DFT results

NaCa3S2Br3 in P3m1 by r2SCAN+rVV10 => volume 27.8 Å3/atom
NaRhS2 in R-3m by TASK => calculated min. direct gap minus Eg (TASK mGGA) 0.11 eV
KFeGe2O6 in Cm by a learned potential, which relaxed it where DFT didn't => MLFF-relaxed volume 12.76 Å3/atom, formation energy of the structure optimised solely with a machine-learnt potential -1.913 eV per atom, energy above hull after MLIP-only relaxation 84 meV per atom
MgMoO4 in P6422 by PBE => calculated Eg^dir 4.36 eV [measured: MgMoO4 (C2/m): band gap = 4.97 eV (single crystal, optical absorption edge)]
CuNiF6 in R-3 by PBE => maximum magnetic moment on an individual atom 0.79 μ_B, net magnetization 0.12 T, absolute DOS spin polarization at EF 100 %, energy of the lowest non-ferromagnetic order relative to the ferromagnetic state 31 meV per magnetic atom
MnV(BO3)2 in P-1 by r2SCAN+U => density ρ 3.97 g cm⁻³
Mn7S2Cl10 in C2/m by r2SCAN+U => density ρ 3.05 g cm⁻³, ΔE vs. competing phases 44 meV per atom
HfS2 in P63/mmc by r2SCAN+D4 => calculated band gap 0.55 eV [measured: HfS2 (C6): band gap = 1.96 eV (indirect)]
LiLa2HO3 in Immm by HSE06 => calculated Eg^dir 3.96 eV
KCdBi in P63/mmc by r²SCAN => net spin moment 0.00 μB per atom
MgVO2(OH)2 in Cc by r2SCAN+D3 => enthalpy of formation -2.18 eV per atom
CrOsO4 in P21/c by r2SCAN+U => density ρ 8.13 g cm⁻³, ΔE vs. competing phases 8 meV per atom, DOS at EF 0.18 per eV per atom